Calculated properties

1. beta-Dy2B4O9: HSE06 (remark: 4f levels left out) computed E_gap 7.5 eV
2. AlAs: HSE06 computed E_gap 2.1 eV; vs measured: band gap 2.15 eV (zincblende, 298 K)
3. LuScIr2 [P4/mmm]: r2SCAN computed E_gap 0.0 eV
4. SrCu2O2 [I41/amd]: r2SCANh computed E_gap 2.9 eV; vs measured: band gap 3.3 eV (298 K)
5. K2Mg3SnP4 [C222]: HSE06 computed E_gap 1.8 eV
6. I-Cu2MoS4 [I-42m]: HSE06 computed E_gap 1.9 eV
7. KHoTe4 [P4/nbm]: HSE06 (remark: 4f levels left out) computed E_gap 0.6 eV
8. Cd3TeS2 [Cc], start: r²SCAN: GW (G0W0@r2SCAN) computed E_gap 1.9 eV
9. Gd3ScO6 [Cmc21]: HSE06 computed E_gap 5.2 eV
10. Zn2In2O5 [R3m]: HSE06 computed E_gap 2.5 eV; vs measured: Zn2In2O5 (phase not stated): band gap 2.9 eV (3.6e+20 carriers per cm³)
11. CeBi2O4Se [P4/mmm]: r2SCAN+rVV10 computed E_gap 0.7 eV
12. ordered In0.5Ga0.5N [Pmc21]: HSE06 computed E_gap 1.6 eV; vs measured: In0.5Ga0.5N (alloy, wurtzite, P63mc): band gap 1.75 eV (film, 295 K, optical absorption)
13. La24Ga7TiO48 [Cm]: r2SCANh computed E_gap 1.4 eV
14. MnZr8Ge7O32 [C2]: HSE06 computed E_gap 3.0 eV
15. LaGe [Cmcm]: r2SCAN computed E_gap 0.0 eV; vs measured: LaGe (Pnma): band gap 0 eV (metallic, no gap)
16. beta-As2Te3: HSE06 with spin-orbit coupling computed E_gap 0.4 eV; vs measured: As2Te3 (C2/m): band gap 1.0 eV (298 K)
17. SrAl2SiO3N2 [P212121]: DD-r2SCANH with spin-orbit coupling computed E_gap 6.8 eV
18. Ag2CdSiTe3Se [Cm]: DD-r2SCANH with spin-orbit coupling computed E_gap 1.1 eV
19. Ag2GeS3 [Cmc21]: an optimally tuned hybrid with spin-orbit coupling computed E_gap 1.9 eV; vs measured: optical gap 2.04 eV (extrapolated as for an indirect gap, at an unstated temperature, by diffuse reflectance, on a polycrystalline sample)
20. Sc7TaW12O48 [P1]: HSE06 computed E_gap 0.5 eV
21. AgMg2GaS4 [Pmn21]: r2SCAN+rVV10 computed E_gap 2.8 eV
22. NdGaSi2O7 [P21/c]: HSE06 (remark: 4f levels left out) computed E_gap 6.2 eV
23. wurtz-stannite Cu2CdSiS4: HSE06 with spin-orbit coupling computed E_gap 2.3 eV; vs measured: band gap 2.45 eV (wurtz-stannite, 300 K, indirect)
24. Sc2GeTe4 [C2/m]: HSE06 computed E_gap 1.4 eV